DFT results

Zr<sub>3</sub>NbPd<sub>4</sub>Ga<sub>4</sub> in No. 8 | PBEsol | energy of formation: -0.61 eV/atom
Ti<sub>4</sub>PtCu in No. 123 | HSE06 | volume: 15.6 Å³/atom
Li<sub>2</sub>PbGeS<sub>4</sub> in No. 121 | HSE06 | density: 4.200 g/cm³ | mean distance to the nearest neighbour: 2.380 Å | lattice constant a: 6.509 Å | lattice constant c: 7.876 Å | mean distance from S to its 3 nearest neighbours: 2.374 Å; vs expt.: density = 4.244 g/cm³ (tetragonal, 173 K, calculated from X-ray cell), a = 6.522, c = 7.76 Å
Ta<sub>2</sub>WSiC<sub>4</sub> in No. 156, -0.8% isotropic strain within the (0001) plane | r2SCAN | volume: 12.7 Å³/atom
CaLaAu<sub>2</sub> in No. 225 | r2SCAN | density of states within about 0.2 eV of the Fermi level: 0.672 states/eV per atom | mean Fermi velocity: 5.728 10⁵ m/s | Drude plasma energy (mean over directions): 5.211 eV | resistivity times mean free path, ρλ (mean over directions): 11.51 10⁻¹⁶ Ω m²
SiSH<sub>2</sub> in No. 8 | optB88-vdW | lowest optical phonon at the zone centre (negative if imaginary): 93.44 cm⁻¹
lutetium orthophosphate in No. 125 | MACE-MPA-0 (machine-learned potential) | lowest optical phonon at the zone centre (negative if imaginary): 98.02 cm⁻¹
Zn<sub>3</sub>S<sub>2</sub>Se in No. 186 | r2SCAN | energy of formation: -0.93 eV/atom
barium cyanamide in No. 166 | r2SCAN | volume: 20.4 Å³/atom
Pd<sub>2</sub>Ni<sub>4</sub>AgAuSn<sub>4</sub> in No. 71 | HSE12s | density of states within about 0.4 eV of the Fermi level: 0.313 states/eV per atom
Si<sub>2</sub>CGe in No. 115, uniaxially strained by -0.5% along [100] | r2SCAN | lowest optical phonon at the zone centre (negative if imaginary): 92.76 cm⁻¹
NbMo<sub>4</sub>Pt<sub>2</sub>Rh in No. 115 | r2SCAN+SOC | density of states within about 0.2 eV of the Fermi level: 0.646 states/eV per atom